First-principles data

r2SCAN meta-GGA run on Ba4AsS3 (Pm-3m) finished: lattice constant a = 6.485 Å, density = 4.386 g/cm³, mean distance to the nearest neighbour = 3.243 Å, shortest distance from Ba to its first shell of neighbours = 3.243 Å, longest distance from Ba to its first shell of neighbours = 3.243 Å
r²SCAN+SOC run on UNaO4 (R-3m), +3.6% biaxial strain in the (0001) plane finished: density of states within about 0.2 eV of the Fermi level = 0.272 states/eV per atom, energy relative to the unstrained cell = 30.08 meV/atom, mean in-plane stress, positive in tension = 9.405 GPa
GGA-PBEsol run on AuMn3V2 (P6_3/mmc) finished: density = 10.21 g/cm³, mean distance to the nearest neighbour = 2.388 Å, lattice constant a = 4.630 Å, lattice constant c = 8.124 Å, mean distance from the V site to its 16 nearest neighbours = 2.809 Å
HSE06+D3 run on C4H5N3O5 (P-1), -1.5% biaxial strain in the (001) plane finished: volume = 9.6 Å³ per atom; vs lab value: unstrained C4H5N3O5 (P-1): volume = 9.84 Å³/atom (170 K, diffraction)
r2SCAN meta-GGA run on Sn2W5V (P-4m2) finished: volume = 16.4 Å³ per atom
GGA-PBEsol run on monoclinic silver antimony disulfide (C2/c), started as C2 finished: theoretical band gap = 1.07 eV; vs lab value: band gap = 1.7 eV (miargyrite)
MACE-MPA-0 (machine-learned potential) run on Ga2ZnIr2Co2Cr (P4mm) finished: elastic constant C44 = 114.1 GPa, Poisson's ratio (Hill average) = 0.322, longitudinal speed of sound in a polycrystal = 4.958 km/s, transverse speed of sound in a polycrystal = 2.542 km/s, elastic Debye temperature = 360.6 K
PET-OMat-S+D3(BJ) (machine-learned potential) run on In2GeS (Pmn2_1), at 6 GPa finished: volume = 20.5 Å³ per atom
LAK run on AlGaIn2P4 (R3m), +1.6% biaxial strain in the (0001) plane, other dimensions held finished: electron effective mass = 0.17 electron masses
PET-MAD-S 1.6 (machine-learned potential) run on Sr3Cd4Si2 (C2/m) finished: formation energy = -0.38 eV per atom
GGA-PBEsol run on Na5H4F (R-3m), -1% biaxial strain in the (0001) plane finished: electron effective mass = 0.50 electron masses
DFT-LDA run on SnMnAgTlI6 (R3) finished: formation energy = -0.59 eV per atom